beta′-molybdic oxide, +2% biaxial strain parallel to (001) by HSE06 => computed band gap 2.36 eV [experiment: unstrained MoO3 (Pnma): band gap 2.9 eV]
Rb2VCl3F (Immm) by mBEEF (remark: not the ground state) => hole effective mass (harmonic mean over directions) 2.869 m₀, max. atomic spin moment ms 2.699 μ_B
Ga₂LiNaSe₄ (I4̄) by HSE06 => computed band gap 3.03 eV
NbMg₃N₃ (Cmcm) by LDA+SOC => atomic volume 12.6 Å³/atom
SnGa₂HgAs₄ (I4̄2m) by PBEsol => stiffness matrix element C44 41.47 GPa, νH 0.281, longitudinal wave velocity of the polycrystalline aggregate 4.066 km/s, isotropic aggregate VS 2.242 km/s, Debye characteristic temperature from elastic data 253.5 K
V₂Ag₂MgBaO₈ (P3̄), uniaxial [11̄00] strain of +0.75% by r2SCAN (remark: without LO-TO splitting) => maximum zone-center phonon frequency (no LO-TO splitting) 878 cm⁻¹
gallium(III) nitride by PET-OMat-S (machine-learned potential) => isotropic average of the lattice thermal conductivity tensor at 300 K 190.4 W/(m·K), κph(300 K) perpendicular to the c axis 192.6 W/(m·K), κL along the c axis at 300 K 186.1 W/(m·K), directionally averaged lattice thermal conductivity at 300 K without isotope scattering 250.9 W/(m·K) [experiment: thermal conductivity 2 W/(cm K) (wurtzite), thermal conductivity 2 W/(cm K) (single crystal, 1e+18 carriers per cm³, in the basal plane, 298 K, n-type, laser flash), thermal conductivity 200 W/(m K) (along c)]
Pt₃S₂Se₄ (P3m1) by rVV10 => mass density 8.549 g/cm^3, average nearest-neighbor distance 2.520 Å, a 3.757 Å, c-axis lattice parameter 15.34 Å, avg. NN distance at the Pt site (6 neighbors) 2.527 Å
PtRhRuV (Pmmm) by LDA (VWN) => mean density of states in a window of roughly ±0.2 eV centred on EF 0.602 states/eV per atom, average Fermi velocity 4.633 10⁵ m/s
Ba2SrH3O3Br3 (R3) by r2SCAN => mass density 4.259 g/cm^3, average nearest-neighbor distance 1.831 Å, a 7.574 Å, c-axis lattice parameter 15.38 Å, average nearest-neighbor distance around Sr (CN = 3) 2.462 Å, average nearest-neighbor distance around Ba (CN = 3) 2.641 Å
Hg2CuTi-type AlCoTi₂ by SevenNet-0 (machine-learned potential) => lowest zone-center optical phonon frequency (negative if imaginary) 51.24 cm⁻¹
B₂CSe (I4̄2d) by RPA@r²SCAN => formation energy per atom -0.03 eV per atom
CoK₂F₂Br₂ (C2/m) by HSE06 => lowest zone-center optical phonon frequency (negative if imaginary) 64.50 cm⁻¹
Al₃BP₃As (Pmm2) by r2SCAN => computed band gap 1.06 eV
TiNbAl (P63/mmc) by PET-MAD-S 1.6 (machine-learned potential) => stiffness matrix element C44 63.35 GPa, νH 0.256, longitudinal wave velocity of the polycrystalline aggregate 6.551 km/s, isotropic aggregate VS 3.750 km/s, Debye characteristic temperature from elastic data 484.5 K
KCdSbCl6 (P312), -1% biaxial strain in the (0001) plane by HSE06 => computed minimum direct energy gap 4.356 eV, energy relative to the unstrained structure 0.690 meV atom⁻¹, ⟨σ∥⟩ (tension positive) -0.343 GPa
Al₃PAs₂ (P3m1), +2.4% biaxial strain parallel to (0001) by LDA => atomic volume 22.4 Å³/atom
OsYH₆ (R3̄m) by MACE-MPA-0 (machine-learned potential) (remark: doubtful: it relaxed to a cell whose proportions differ from the given one's by over 8%) => formation energy per atom -0.25 eV per atom
gallium orthoniobate (C2/m), +0.75% biaxial strain parallel to (001) by DD-PBE0 => computed minimum direct energy gap 5.994 eV
GaInAg₂Se₂Te₂ (C2), +1% biaxial strain parallel to (001) by DD-PBE0 => computed minimum direct energy gap 0.848 eV
Ge₂PtS₆ (C2/m) by rVV10 => formation energy per atom -0.40 eV per atom
SeO2 (P42/mbc) by r²SCAN+D3(BJ) (remark: without LO-TO splitting) => maximum zone-center phonon frequency (no LO-TO splitting) 943 cm⁻¹
Bi₂HgInSb₂ (Pm) by PET-OMat-S (machine-learned potential) => formation energy per atom 0.06 eV per atom
TiNbMoCu (F-43m), -1% biaxial strain in the (001) plane by r²SCAN+SOC => atomic volume 15.4 Å³/atom
Sr3PCl3 (Pm-3m) by BEEF-vdW => B0 33 GPa
gamma′-Pt₃Al by PET-OMat-S (machine-learned potential) (remark: without LO-TO splitting) => maximum zone-center phonon frequency (no LO-TO splitting) 205 cm⁻¹
YScIn2N4 (Pmm2) by r2SCAN => computed minimum direct energy gap 1.983 eV
AlBeB (F4̄3m) by AM05 => atomic volume 10.1 Å³/atom
palladium by CHGNet 0.3.0 (machine-learned potential) => atomic volume 15.4 Å³/atom [experiment: volume 14.71 Å³/atom (diffraction)]
Al₂Ti₅ (C2/m), 3 GPa by PBEsol => computed band gap 0.00 eV
SnAlTe₃ (P3̄1m), -2% biaxial strain parallel to (0001) by HSE06 => computed minimum direct energy gap 1.285 eV
GaInSSe (Cm) by r²SCAN+D4 => hole effective mass (harmonic mean over directions) 0.370 m₀